{"formula": "B20 MnSi", "sg": "P213", "xc": "DFT-r2SCAN", "electronic density of states near the Fermi level (within about 0.2 eV) [states/eV per atom]": 0.274, "spin polarization P close to the Fermi level [%]": -51.41, "polycrystalline shear modulus in the Voigt-Reuss-Hill approximation [GPa]": 105.5, "E_VRH [GPa]": 266.2, "elastic stiffness coefficient c11 [GPa]": 352.0, "elastic stiffness coefficient c12 [GPa]": 102.7, "experiment": "C11 = 321 GPa (B20 cubic, 6.5 K), C12 = 86.96 GPa (cubic B20, single crystal, 300 K, resonant ultrasound spectroscopy)"}
{"formula": "monoclinic CoPtSi₂", "sg": "P2₁, no. 4", "xc": "LAK", "electronic density of states near the Fermi level (within about 0.2 eV) [states/eV per atom]": 0.366}
{"formula": "tetragonal LiFeO₂", "sg": "I4₁/amd, no. 141", "xc": "WC", "electronic density of states near the Fermi level (within about 0.2 eV) [states/eV per atom]": 0.659, "spin polarization P close to the Fermi level [%]": -50.84, "maximum local spin moment [μB]": 2.543, "experiment": "ordered moment = 4.5 μB (tetragonal, for Fe, 77 K)"}
{"formula": "rhombohedral ZrNb₂MoB₄", "sg": "R3̄m, no. 166", "case": "at the lattice parameters of ZrNb₂MoC₄", "xc": "DFT-PBEsol", "electronic density of states near the Fermi level (within about 0.2 eV) [states/eV per atom]": 0.244}
{"formula": "tetragonal Ru₃Mo₃Ni₂", "sg": "P4mm, no. 99", "xc": "DFT (LDA)", "electronic density of states near the Fermi level (within about 0.2 eV) [states/eV per atom]": 0.770}
{"formula": "Co3AgAl4", "sg": "P4/mmm", "case": "at 3 GPa", "xc": "DFT-r2SCAN", "electronic density of states near the Fermi level (within about 0.2 eV) [states/eV per atom]": 0.445}
{"formula": "hexagonal Ti₃Rh₂In₃", "sg": "P6̄2m, no. 189", "xc": "DFT-PBEsol", "electronic density of states near the Fermi level (within about 0.2 eV) [states/eV per atom]": 0.604}
{"formula": "orthorhombic MnFeCo₂Ni₄", "sg": "Pmm2, no. 25", "case": "under biaxial strain of -4.5% in the (001) plane", "xc": "DFT (LDA)", "electronic density of states near the Fermi level (within about 0.2 eV) [states/eV per atom]": 1.167, "spin polarization P close to the Fermi level [%]": -10.98, "maximum local spin moment [μB]": 2.946}
{"formula": "Zr2Ir3CuSi4", "sg": "P-4m2", "xc": "optB86b-vdW", "electronic density of states near the Fermi level (within about 0.2 eV) [states/eV per atom]": 0.440}
{"formula": "monoclinic YHfFe₂CGe₂", "sg": "Cm, no. 8", "xc": "SG4", "electronic density of states near the Fermi level (within about 0.2 eV) [states/eV per atom]": 0.507}
{"formula": "cubic Mn₃Ir", "sg": "Pm3̄m, no. 221", "xc": "r2SCAN+SOC", "electronic density of states near the Fermi level (within about 0.2 eV) [states/eV per atom]": 0.885, "maximum local spin moment [μB]": 3.955, "largest orbital moment magnitude on any atom [μB]": 0.029, "experiment": "ordered moment = 2.6 μB (L12 (AuCu3 type), for Mn)"}
{"formula": "orthorhombic TaSe₂", "sg": "Fmm2, no. 42", "case": "under biaxial strain of -2% in the (010) plane", "xc": "optB86b-vdW", "electronic density of states near the Fermi level (within about 0.2 eV) [states/eV per atom]": 0.809, "average band velocity magnitude at EF [10⁵ m/s]": 2.635}